Computed values

GGA-PBE gives In3GaAlSb5 [Cm] a lowest Γ-point phonon frequency excluding acoustic modes (imaginary reported as negative) of 36.64 1/cm. MACE-MPA-0 (machine-learned potential) predicts that MgZnSnO4 [Pmma] has a formation energy per atom of -2.03 eV atom⁻¹. GGA-PBEsol gives chromia [R-3c] (-0.5% biaxial strain in the (11-20) plane) (remark: doubtful) a directional harmonic mean hole mass ⟨1/mh*⟩⁻¹ of 2.496 mₑ. PET-OMAD-S (machine-learned potential) predicts that Ge3C [P-4m2] has a lowest Γ-point phonon frequency excluding acoustic modes (imaginary reported as negative) of 118.4 1/cm. GGA-PBEsol predicts that AlVRe2 [F-43m] (+1.5% uniaxial strain along [001]) has a ρ_calc of 13.31 g cm⁻³, an average nearest-neighbor distance ⟨dNN⟩ of 2.633 Å, a minimum first-shell distance around Al of 2.633 Å, a distance from Al to its farthest first-shell neighbor of 2.633 Å and a mean lateral strain ε_lat of -0.637 %. revPBE predicts that KLaHf2O6 [P4/mmm] has a theoretical lowest direct band-gap energy E_dir of 3.571 eV. In experiments on Sb4S3Se3 (alloy, Pnma), the band gap is 1.33 eV (nanostructure, optical absorption). r²SCAN+D3(BJ) predicts that Sb4S3Se3 [Pmc21] (+2.4% uniaxial strain along [001]) has a theoretical lowest direct band-gap energy E_dir of 1.136 eV. PET-MAD-S 1.6 (machine-learned potential) predicts that a 2D sheet of NbMoTe4 (+1% biaxial strain in its plane) has a strain energy Es of 1.839 meV atom⁻¹ and an avg. in-plane σ2D (tension > 0) of 0.755 N/m.